Calculated properties

YBi7Au4O18 in P1; DD-r2SCANH with spin-orbit coupling; theoretical electronic band gap 2.4 eV
PtPS in Pbcn; rev-vdW-DF2; formation energy per atom -0.5 eV atom⁻¹
AgBi4Cu3O4Se4 in P-42m; r2SCAN+rVV10; D_calc 8.98 g/cc; E_hull (compound itself excluded from the hull) 13 meV per atom; cohesive energy 3.75 eV atom⁻¹
Ti3Ni20P6 in R3m; r2SCAN; bulk modulus 204 GPa
Ti5WO13 in C2, gap: HSE06, wavelength: 589, thickness: 500; an independent-particle absorption spectrum (r2SCAN, shifted to HSE06's gap); theoretical absorption onset offset E_onset − E_g 0.37 eV; refractive index n (λ = 589 nm) 2.54; birefringence at 589 nm 0.111
ZnBi2 in P41212; r2SCAN; modulus of rigidity 16 GPa; Young modulus 41 GPa
MgSi16O32 in P2/m; HSE06; theoretical minimum vertical gap between the valence and conduction bands 3.30 eV
ditungsten nitride in P63/mmc; the bands' velocities (r2SCAN, with PBEsol's spin-orbit correction); plasma energy ħω_p calculated with r2SCAN, including any SOC shift 4.81 eV
CuSF in P-1, (011) face; r2SCAN; surface energy 0.4 J m⁻²
Y4Ni3HfO14 in R-3m; r2SCAN+U; theoretical minimum vertical gap between the valence and conduction bands 1.08 eV
chalcopyrite GaAlAs2; r2SCAN+rVV10; atomic volume 23 A^3/atom
Rb6SrF8 in Fm-3m; a learned potential, Reuss's bound at 300 K, on a structure that the potential relaxed and DFT didn't; Reuss bulk modulus at 300 K from a machine-learning interatomic potential 24.7 GPa
BiPtSbO6 in P312; r2SCAN+rVV10; D_calc 8.68 g/cc; E_hull (compound itself excluded from the hull) 23 meV per atom; cohesive energy 4.44 eV atom⁻¹
LaReN2 in I-42d; r2SCAN; magnetic moment per atom 0.0 μB/atom
BaSn in Cmcm, (010) face; r2SCAN; electron work function 1.7 eV
SbTe5 in P2/m, (102) surface; r2SCAN+rVV10 (remark: perhaps lowered by a distortion); surface energy 0.3 J m⁻²
aluminum nitride in Pbam; r2SCAN; modulus of rigidity 128 GPa; Young modulus 317 GPa; vs measured: AlN (P63mc): shear modulus = 127 GPa (ceramic), Young's modulus = 310 GPa (ceramic, 99.8% pure)
orthorhombic thallium(I) fluoride in Pbcm; rev-vdW-DF2; atomic volume 22 A^3/atom; vs measured: volume = 21.68 Å³/atom (diffraction)
lutetium scandate in R-3, temperature: 300; Boltzmann equation in PET-MAD, on a structure that the potential relaxed and DFT didn't; average κ_L at 300 K (MLIP, BTE) 9.23 W/(m·K); κ_ph at 300 K along the most thermally conductive direction, from the BTE using a machine learning potential (MLP) 9.66 W/(m·K); lattice thermal conductivity along the least conductive direction at 300 K (BTE, machine-learned potential) 9.02 W/(m·K); MLIP-based Boltzmann-transport lattice thermal conductivity anisotropy (highest/lowest direction) at 300 K 1.07; direction-averaged LTC in the isotopically pure limit at 300 K (MLP-based phonon BTE) 9.24 W/(m·K); mean ratio of phonon linewidth to phonon frequency at 300 K from the Boltzmann equation with MLIP force constants 1.61 %; vs measured: LuScO3 (cubic sesquioxide, Ia-3): thermal conductivity = 3.9 W/(m K) (single crystal, undoped)
Mg5CdS6 in C2/m; HSE06; magnetic moment per atom 0.0 μB/atom
mercury selenide in P-3m1; r2SCAN with spin-orbit coupling; band gap calculated with r2SCAN including spin-orbit coupling 0.00 eV
aluminum antimonate in I41md, temperature: 300, mass of: Sb, mass: 180.9; Boltzmann equation in PET-MAD, on a structure that the potential relaxed and DFT didn't, with Sb's mass set to 180.9; average κ_L at 300 K (MLIP, BTE, one element's mass modified) 25.85 W/(m·K); phonon thermal conductivity κ_ph in the best heat-conducting direction at 300 K with the mass of one atomic species altered (Boltzmann transport, machine learning interatomic potential) 30.98 W/(m·K); lattice thermal conductivity along the least conductive direction at 300 K (BTE, machine-learned potential, atomic mass of one element changed) 23.29 W/(m·K); κ_lat anisotropy (max/min) at 300 K from the phonon BTE using an ML potential, with mass substitution on one element 1.33; isotopically pure κ_lat at 300 K (orientational average, phonon BTE, machine-learned force field, mass substitution on one element) 26.11 W/(m·K); mean frequency-normalised phonon broadening at 300 K from Boltzmann transport using an ML force field with one element's atomic mass artificially changed 0.80 %
BaPt3Zn2 in P6/mmm, (10-11) face; r2SCAN; surface energy 1.3 J m⁻²
inverse perovskite strontium lithium hydride; DD-RSH-CAM with spin-orbit coupling; offset of the lowest direct gap above the band gap calculated with DD-RSH-CAM 1.21 eV
CdInPS in Pmn21, temperature: 300; HSE06; κ_L,c (300 K, BTE, HSE06) 18.02 W/(m·K)
CsNi2P2 in I4/mmm; r2SCAN; r2SCAN logarithmically averaged phonon energy ħω_log 15.8 meV; r2SCAN London penetration depth λ_L in the clean limit 52 nm; ξ_0 (clean limit, r2SCAN) 486 nm; relative width of the superconducting gap distribution on the Fermi surface (r2SCAN functional) 44 %; λ⟨ω²⟩ (r2SCAN) 236 meV²
LiAl4O5(OH)3 in Pm; r2SCAN; highest piezoelectric coupling k² for thickness-longitudinal vibration 6.4 %; d_33,max 4.7 pC/N; maximum longitudinal piezoelectric stress coefficient 1.21 C/m2; largest transverse piezoelectric stress coefficient e31,f of a film clamped in plane 0.50 C/m2; g_33,max 58.5 mV m/N; maximum energy harvesting figure of merit e31,f²/ε 3.1 GPa
Y4ON3 in Pm-3m; r2SCAN, from the optical spectrum; plasma frequency ω_p of the free electrons 4.41 eV
La2Cu3Si5 in P4mm; PBEsol; bulk modulus 111 GPa
yttrium oxyfluoride in C2/c, temperature: 300; Boltzmann equation in r2SCAN; r²SCAN-calculated mean κ_ph at 300 K 2.23 W/(m·K); 300 K lattice thermal conductivity (LTC) in the lowest-κ direction from r2SCAN Boltzmann transport calculations 2.16 W/(m·K); ratio of κ_L in the most conductive direction to that in the least conductive at 300 K (Boltzmann transport, r²SCAN) 1.08; average frequency-normalised phonon broadening at 300 K at the r2SCAN level 3.6 %; wave-like tunneling fraction of the lattice thermal conductivity at 300 K from the Boltzmann transport equation with r2SCAN 38.00 %
Fe2O(CO2)F4 in P21/c; r2SCAN+U+rVV10; atomic volume 13 A^3/atom
LiMg2Bi2 in P-3m1; r2SCAN+rVV10, from the Fermi surface; mean free-carrier plasma frequency ω_pl 3.83 eV